Simulation summary

a learned potential, on a structure that the potential relaxed and DFT didn't run on Cu1 La1 O1 Si1 (space group P4/nmm) finished: volume by a learned potential, on a structure that it relaxed and DFT didn't = 17.37 Å³ per atom, formation energy by a learned potential, on a structure that it relaxed and DFT didn't = -1.674 eV per atom, energy above rivals by a learned potential, on a structure that it relaxed and DFT didn't = 192 meV per atom
a learned potential, on a structure that the potential relaxed and DFT didn't run on MgB6 (space group Pnma) finished: volume by a learned potential, on a structure that it relaxed and DFT didn't = 9.66 Å³ per atom, formation energy by a learned potential, on a structure that it relaxed and DFT didn't = -0.053 eV per atom, energy above rivals by a learned potential, on a structure that it relaxed and DFT didn't = 103 meV per atom
a learned potential, on a structure that the potential relaxed and DFT didn't run on Li2 Pd1 (space group Fm3̄m) finished: volume by a learned potential, on a structure that it relaxed and DFT didn't = 17.36 Å³ per atom, formation energy by a learned potential, on a structure that it relaxed and DFT didn't = -0.087 eV per atom, energy above rivals by a learned potential, on a structure that it relaxed and DFT didn't = 260 meV per atom; vs expt.: Li2 Pd1 (P6/mmm): volume = 14.09 Å³/atom (diffraction)
a learned potential, on a structure that the potential relaxed and DFT didn't run on Nb1 Zn1 (space group P6₃/mmc) finished: volume by a learned potential, on a structure that it relaxed and DFT didn't = 16.04 Å³ per atom, formation energy by a learned potential, on a structure that it relaxed and DFT didn't = 0.019 eV per atom, energy above rivals by a learned potential, on a structure that it relaxed and DFT didn't = 166 meV per atom
a learned potential, on a structure that the potential relaxed and DFT didn't run on N1 O5 Sc8 (space group P4/mmm) finished: volume by a learned potential, on a structure that it relaxed and DFT didn't = 12.68 Å³ per atom, formation energy by a learned potential, on a structure that it relaxed and DFT didn't = -2.568 eV per atom, energy above rivals by a learned potential, on a structure that it relaxed and DFT didn't = 110 meV per atom
a learned potential, on a structure that the potential relaxed and DFT didn't run on Na3LaTa4O12 (space group Im-3) finished: volume by a learned potential, on a structure that it relaxed and DFT didn't = 12.04 Å³ per atom, formation energy by a learned potential, on a structure that it relaxed and DFT didn't = -2.993 eV per atom, energy above rivals by a learned potential, on a structure that it relaxed and DFT didn't = 25 meV per atom
a learned potential, on a structure that the potential relaxed and DFT didn't run on NdBiO (space group I4/mmm) finished: volume by a learned potential, on a structure that it relaxed and DFT didn't = 24.66 Å³ per atom, formation energy by a learned potential, on a structure that it relaxed and DFT didn't = -2.282 eV per atom, energy above rivals by a learned potential, on a structure that it relaxed and DFT didn't = 135 meV per atom
a learned potential, on a structure that the potential relaxed and DFT didn't run on Na1 Si2 (space group P3̄m1) finished: volume by a learned potential, on a structure that it relaxed and DFT didn't = 21.56 Å³ per atom, formation energy by a learned potential, on a structure that it relaxed and DFT didn't = 0.095 eV per atom, energy above rivals by a learned potential, on a structure that it relaxed and DFT didn't = 108 meV per atom
a learned potential, on a structure that the potential relaxed and DFT didn't run on N3 Sc2 V1 (space group P6₃/mmc) finished: volume by a learned potential, on a structure that it relaxed and DFT didn't = 10.17 Å³ per atom, formation energy by a learned potential, on a structure that it relaxed and DFT didn't = -1.750 eV per atom, energy above rivals by a learned potential, on a structure that it relaxed and DFT didn't = 66 meV per atom
a learned potential, on a structure that the potential relaxed and DFT didn't run on Bi2 O3 (space group I2₁3) finished: volume by a learned potential, on a structure that it relaxed and DFT didn't = 17.57 Å³ per atom, formation energy by a learned potential, on a structure that it relaxed and DFT didn't = -1.079 eV per atom, energy above rivals by a learned potential, on a structure that it relaxed and DFT didn't = 103 meV per atom; vs expt.: Bi2 O3 (P-421c): volume = 16.91 Å³/atom (diffraction); Bi2 O3 (P21/c): formation enthalpy = -1.189 eV/atom (291 K)
a learned potential, on a structure that the potential relaxed and DFT didn't run on N5 Nb3 Ti2 (space group I4/mmm) finished: volume by a learned potential, on a structure that it relaxed and DFT didn't = 10.11 Å³ per atom, formation energy by a learned potential, on a structure that it relaxed and DFT didn't = -1.380 eV per atom, energy above rivals by a learned potential, on a structure that it relaxed and DFT didn't = 104 meV per atom
a learned potential, on a structure that the potential relaxed and DFT didn't run on Cu3 Pt2 (space group P6₃/mmc) finished: volume by a learned potential, on a structure that it relaxed and DFT didn't = 13.14 Å³ per atom, formation energy by a learned potential, on a structure that it relaxed and DFT didn't = -0.130 eV per atom, energy above rivals by a learned potential, on a structure that it relaxed and DFT didn't = 35 meV per atom